1. CuIn3K2Se6 (space group C2/c): vdW-DF-cx calculated smallest direct band-gap energy E_g,dir 0.74 eV
2. monoclinic As2Te3: RPBE (remark: it relaxed far from the starting structure; from a calculation that gave no moduli) elastic tensor component C11 1.0 GPa, elastic tensor component C12 0.4 GPa, elastic tensor component C13 0.7 GPa, elastic tensor component C33 13.6 GPa, elastic tensor component C44 14.1 GPa, elastic tensor component C66 0.1 GPa
3. Y5Si3 (space group P63/mcm): SCAN cell volume per atom 24.7 Å3/atom
4. BaGd2ZnO5 (space group Pnma): B3LYP formation energy per atom -3.06 eV atom⁻¹
5. IIn (space group Cmcm), cell and ions relaxed in r2SCAN+rVV10: TASK calculated electronic band gap 2.02 eV
6. C54 Si2Ti: r²SCAN+rVV10 shear modulus (isotropic average) 124 GPa, isotropic Young's modulus 292 GPa, polycrystalline Poisson's ratio ν 0.179, elastic tensor component C11 345 GPa, elastic tensor component C12 23.0 GPa, elastic tensor component C13 87.6 GPa [experimental value: shear modulus = 115 GPa, Young's modulus = 255.6 GPa (ceramic, 293 K, hot pressed, grain size 20-30 um), Poisson's ratio = 0.188 (single crystal, Hill average of Nakamura's measured elastic constants)]
7. delta-AuSn: r²SCAN+D3 unit-cell edge length a 4.326 Å, cell parameter along the c axis 5.575 Å [experimental value: a = 4.323, c = 5.517 Å (δ)]
8. cubic perovskite CoF3Rb: BLYP (remark: of the electrons alone, at long wavelengths) index of refraction (n) 1.74, birefringence Δn 0.000 [experimental value: refractive index = 1.504 (powder, at 589 nm, grain immersion)]
9. Ba3Dy2P4S16 (space group Pbcn): HSE06+D3 (remark: 4f levels left out) calculated electronic band gap 3.35 eV
10. BBr3O7Pb7 (space group C2/c): r²SCANh cell volume per atom 21.7 Å3/atom [experimental value: volume = 21.17 Å³/atom (293 K, diffraction)]
11. ZrAu2 (space group I4/mmm): DFT-r2SCAN (remark: in its own antiferromagnetic order) net spin moment 0.00 μ_B/atom
12. YAP (AlO3Y): HSEsol cell volume per atom 9.9 Å3/atom [experimental value: AlO3Y (P63/mmc): volume = 12.34 Å³/atom (diffraction)]
13. dolomite (C2CaMgO6): HSEsol cell volume per atom 10.4 Å3/atom [experimental value: volume = 10.72 Å³/atom (diffraction)]
14. AsBrHg3S4 (space group P63mc): r²SCAN0 calculated electronic band gap 3.31 eV [experimental value: band gap = 2.43 eV (optical absorption)]
15. AgAuTe4 (space group P2/c): HSE06+D3 unit-cell edge length a 8.821 Å, cell parameter along the b axis 4.381 Å, cell parameter along the c axis 9.992 Å, lattice parameter β 124.18 degrees [experimental value: b = 4.478 Å (X-ray structure refinement, on the paper's own axes)]
16. β-AlF6K3: MS2 unit-cell edge length a 13.307 Å, cell parameter along the c axis 8.591 Å